First-principles data

crystal; space group; case; theory; remark; result; lab value
HfZr3Zn2; P4mm; -; r2SCAN meta-GGA; -; formation enthalpy -0.20 eV/atom; -
BeCu2GeS4; I-42m; -; PET-OMAD-S (machine-learned potential); -; "modulus of rigidity (Hill average) 41.12 GPa; VRH-averaged elastic modulus E 106.5 GPa; C11 117.2 GPa; C12 67.60 GPa; C13 70.32 GPa; C33 130.6 GPa"; -
3C-GaP; -; -; AFQMC; -; volume 20.1 Å3/atom; volume 20.24 Å³/atom (diffraction)
BaCaNb2O6; Fm-3m; pressure: 7.5 GPa; DFT-LDA; -; electronic density of states near the Fermi level (within about 0.2 eV) 0.214 states/eV per atom; -
InGa5Sb6; P31m; -; r2SCAN meta-GGA; -; "ρ 5.545 g/cm3; mean nearest-neighbour distance 2.667 angstrom; cell parameter a 7.569 angstrom; length of lattice vector c 7.206 angstrom; average of the 4 shortest interatomic distances from the Sb site 2.686 angstrom"; -
Ag2Ga2SeSTe2; C2; (001) plane strained biaxially by +0.5%; DFT (PBEsol); -; "strain energy per atom 0.285 meV per atom; average in-plane normal stress (+ tensile, − compressive) 0.355 GPa"; -
Ca2HgNSb; P4/mmm; -; PET-MAD-S 1.6 (machine-learned potential); -; volume 21.8 Å3/atom; -
Sc2RhZn; Fm-3m; -; DFT (PBEsol); -; formation enthalpy -0.66 eV/atom; -
Sr2AgAuO4; C2/m; -; DFT (PBEsol); doubtful; low-frequency dielectric constant 18.0; -
Ta3ZrW2; P4/mmm; +1% uniaxial deformation along [001]; HSE06 hybrid DFT; -; "electronic density of states near the Fermi level (within about 0.2 eV) 0.785 states/eV per atom; strain energy per atom 1.029 meV per atom; tension-positive uniaxial stress 1.740 GPa"; -
Ca2LaO2; R-3m; -; r²SCAN+rVV10; -; electronic density of states near the Fermi level (within about 0.2 eV) 0.390 states/eV per atom; -
Pb4CdTe3Se2; C2/m; -; BEEF-vdW; -; electron band mass 0.19 m₀; -
SnSiSSe3; Cm; -; TASK; -; computed electronic band gap 1.31 eV; -
In2AlBi3; Cm; at the lattice parameters of In2AlSb3; PET-OMAD-S (machine-learned potential); -; wavenumber of the lowest-lying optical phonon at the Brillouin zone centre (negative if imaginary) 26.93 cm⁻¹; -
In2GaTe3; P-3m1; (0001) plane strained biaxially by +2%; vdW-DF2; -; "electronic density of states near the Fermi level (within about 0.2 eV) 0.515 states/eV per atom; average in-plane normal stress (+ tensile, − compressive) 0.903 GPa"; -
Sr2CaSe3; P-3m1; -; MACE-MPA-0 (machine-learned potential); -; wavenumber of the lowest-lying optical phonon at the Brillouin zone centre (negative if imaginary) 74.02 cm⁻¹; -